Calculations on Ga4 Mn1 [#229] (under 4 GPa) with DFT (LDA) yield a computed band gap of 0.0 eV. Measurements on Ga4 Mn1 (Im-3m) at ambient pressure find a band gap of 0 eV (a metal, no gap).